Simulation summary

[DD-RSH-CAM] Al2C3N6 (R-3c, no. 167): calculated electronic band gap = 5.56 eV
[G0W0 with spin-orbit coupling] MgS2Zn (I-42d, no. 122): calculated electronic band gap = 4.61 eV
[DD-r2SCANH with spin-orbit coupling] Ba2S3Zn (Pnma, no. 62): calculated electronic band gap = 3.52 eV; vs expt.: band gap 3.18 eV (powder, optical absorption spectrum)
[r2SCAN+rVV10] In4S3Sb (I4/mmm, no. 139): calculated electronic band gap = 0.00 eV
[G0W0 with spin-orbit coupling] GaAlSb2 (R3m): calculated electronic band gap = 0.98 eV
[G0W0 with spin-orbit coupling] BiWSbO6 (C2): calculated electronic band gap = 3.58 eV
[hybrid DFT (HSE06)] Ag2GeMgS4 (P-42m, no. 111): calculated electronic band gap = 1.67 eV
[DFT-PBEsol] AlNi2P (P21/c, no. 14): calculated electronic band gap = 0.00 eV
[hybrid DFT (HSE06)] Ba2O8Pb3 (C2/m, no. 12): calculated electronic band gap = 2.46 eV
[hybrid DFT (HSE06)] Ho5Pt2Te2 (Cmce, no. 64) (remark: 4f levels left out): calculated electronic band gap = 0.00 eV
[DD-r2SCANH with spin-orbit coupling] La2Zr2O7 (Fd-3m): calculated electronic band gap = 6.46 eV
[hybrid DFT (HSE06)] wurtzite InP: calculated electronic band gap = 1.44 eV; vs expt.: InP (P63mc): band gap 1.42 eV (nanostructure, 300 K, photoluminescence)